Simulation summary

We ran phonons at Γ and the response to a field (r2SCAN+rVV10) on K2PtS2 in Immm (temperature: 600, bands: hse06, carriers: electrons, doping: 19) and found that its static dielectric constant used in AMSET is 8.1 and its effective POP energy is 22 meV.
We ran r²SCAN on the (11-20) surface of LiSbO3 in R3c and found that its surface energy is 1.65 J m⁻².
When Mg2Cd2Te3Se in C2 is calculated with r2SCAN+rVV10, the maximum M2 (longitudinal acoustic mode) is 3.89 10⁻¹⁵ s³/kg, the largest Brillouin scattering figure of merit n⁷p²/ρv is 26.8 10⁻⁹ m² s/kg, the pressure coefficient of the mean refractive index is -0.54 10⁻³ per GPa and the maximum stress-optic coefficient is 37.7 per TPa.
When TaGa2 in Pnma is calculated with r²SCAN, the V/N is 15.9 Å^3/atom.
When geikielite (magnesium titanium trioxide) is calculated with a model fitted to full electron-phonon transport (PBEsol, on bands fitted to HSE06's, with spin-orbit coupling), the highest direction-averaged hole power factor (PF), modeled by a fit to full matrix elements is 11 μW/(cm K²).
When AgZn2InTe4 in I-42m is calculated with Boltzmann equation in r2SCAN, the r2SCAN BTE coherent share of κ_lat at 300 K is 2.26 %, the κL,max/κL,min at 300 K (r2SCAN, BTE) is 1.07, the κ_lat along the lowest-conductivity axis (T = 300 K, BTE, r²SCAN) is 3.63 W/mK, the average frequency-normalised phonon broadening at 300 K at the r2SCAN level is 1.7 % and the isotropic average of the lattice thermal conductivity tensor at 300 K (Boltzmann transport, r2SCAN meta-GGA) is 3.79 W/mK.
When ScHf2N3 in C2/m is calculated with r²SCAN, the ΔEf is -2.05 eV per atom.
When La4BiSe3 in Pmmm is calculated with r²SCAN, the V/N is 30.6 Å^3/atom.
When SnB2O3F2 in P31m is calculated with the Bethe-Salpeter equation for an X-ray absorption spectrum (on r2SCAN's bands), the BSE absorption cross-section at the first F K-edge peak is 1.10 Mb.
We ran PBEsol on the ZrMo7 (103) surface in P4/mmm and found that its surface energy is 3.20 J m⁻².
When rhombohedral yttrium oxide fluoride in R-3m is calculated with HSE06, the computed min. direct gap is 6.66 eV. As measured, YOF (R-3m) has a band gap of 7.2 eV (powder).
When LaCoAl4 in Pmma is calculated with r²SCAN, the magnetic moment is 0.00 μB/atom.
We ran HSE06, on the structure from r2SCAN, of the electrons alone, at long wavelengths on SrAuO2 in C2/m and found that its optical birefringence from the HSE06 hybrid functional is 0.405 and its index of refraction calculated with HSE06 is 2.276.
When CuZn2GaS4 in I-42m is calculated with r2SCAN, an upper bound, the ferroelectric double-well depth is 0.0 meV/atom and the barrier height ΔE for switching the polarization from +P to −P is 0.0 meV/atom.
We ran r2SCAN's bands fitted to HSE06's (with spin-orbit coupling) on Cu2SiS3 in Cmc21 and found that its E_CBM − E_VBM of the bands used (HSE06+SOC) is 2.47 eV.
We ran r²SCAN on Ti2MoIr in Fm-3m and found that its V/N is 15.0 Å^3/atom.
When MgInAlS4 in P4122 is calculated with r2SCAN+rVV10, the magnetic moment is 0.00 μB/atom.
When Y2AgAl3 in Cm (wavelength: 633, thickness: 10) is calculated with PBEsol, the b* is -2, the C* is 2, the fraction of incident solar radiation absorbed by a flat surface is 44 %, the T_vis (daylight, 10 nm thick film) is 27 %, the hyperbolic bandwidth is 0.00 eV and the reflectivity difference ΔR between polarisations at λ = 633 nm is 10 points.
When BiSc3(BO3)4 in R3 is calculated with G0W0 with spin-orbit coupling, the computed electronic band gap is 5.38 eV.
When double perovskite strontium magnesium tungstate in I4/m is calculated with r²SCAN, the ε_elec from r2SCAN is 4.03.
We ran PBEsol on Hf2Se3 in Cc and found that its electrical resistivity of a square nanowire 8 nm wide at 300 K is 82.9 micro-ohm cm.
When Ga2AlN3 in Cmc21 is calculated with DD-RSH-CAM with spin-orbit coupling, the computed Eg^dir − Eg (DD-RSH-CAM) is 0.00 eV.
When CaRhIn in Pnma is calculated with r²SCAN, the V/N is 21.8 Å^3/atom.
We ran r²SCAN on the Hf6N (10-10) surface in P-31m and found that its surface energy is 1.99 J m⁻².